First-principles data

When ordered CaZnSi0.5Ge0.5 [P-6m2] is calculated with r2SCAN, the elastic constant C33 is 70.44 GPa, the elastic constant C44 is 39.53 GPa, the Poisson's ratio (Hill average) is 0.185, the longitudinal speed of sound in a polycrystal is 5.492 km/s, the transverse speed of sound in a polycrystal is 3.415 km/s and the elastic Debye temperature is 403.8 K.
When Co2Ni4In2BC [I4/mmm] (on the lattice of Ir2Ni4In2BC) is calculated with r2SCAN+rVV10, the density of states within about 0.2 eV of the Fermi level is 0.426 states/eV per atom, the spin polarisation near the Fermi level is -0.32 % and the largest spin moment on one atom is 1.484 μB.
When Li2Se3SnSrTe [Cm] is calculated with r2SCAN, the mean distance from Se to its 3 nearest neighbours is 2.590 Å and the mean distance from Te to its 3 nearest neighbours is 2.783 Å.
When Al4Co6MnV [I4/mmm] is calculated with PBEsol, the volume is 11.3 Å³/atom.
When zinc gallate spinel is calculated with BLYP, the calculated band gap is 2.66 eV.
We ran r2SCAN+D3(BJ) on ZrTi3Te8 [R-3m] (-1% uniaxial strain along [1-100]) and found that its mean transverse strain is 0.232 %.
When F8MgY2 [C2/m] is calculated with PBEsol, the energy of formation is -3.96 eV/atom.
We ran r2SCAN on CuInSn [P42/mmc] and found that its volume is 21.4 Å³/atom.
When NaH3N3C3O3Cl [R3m] is calculated with PBEsol, the elastic constant C33 is 10.35 GPa, the elastic constant C44 is 0.75 GPa and the Poisson's ratio (Hill average) is 0.404.
Experiment gives Ir3Ti (Pm-3m) a volume of 14.36 Å³/atom (diffraction). When Ir3Ti [R-3m] is calculated with r2SCAN, the volume is 14.3 Å³/atom.
In experiments on unstrained Fe3Ge (cubic L1_2 (ε1), Pm-3m), the saturation moment per atom is 1.65 μB (0 K). When Fe3Ge [Pm-3m] (+1.6% biaxial strain in the (001) plane, other dimensions held) is calculated with LDA, the net moment is 1.58 μB/atom.
We ran HSE06 on Na2NiPd2Se4 [Fmmm] and found that its hole mass (harmonic mean over directions) is 0.895 m_e and its energy of mixing from Na2Pd3Se4 and Na2Ni3Se4 in the Fmmm structure is -1.030 meV/atom.
When Bi2S3 (Pnma) is measured, the volume is 24.91 Å³/atom (diffraction). We ran HSE06 on Bi2S3 [R-3c] and found that its volume is 27.8 Å³/atom.
We ran HSE06 on IrSrZn2 [R3m] (-1.5% biaxial strain in the (0001) plane) (remark: without LO-TO splitting) and found that its top optical phonon is 240 cm-1.
When ordered Ga0.2In0.8As [Cm] is calculated with r2SCAN+D4+SOC (remark: doubtful: it includes the strain energy of another functional's geometry), the energy of formation is -0.38 eV/atom.
We ran PBEsol on ordered NbGe0.75Sn0.25 [Pm] (remark: without LO-TO splitting) and found that its top optical phonon is 281 cm-1.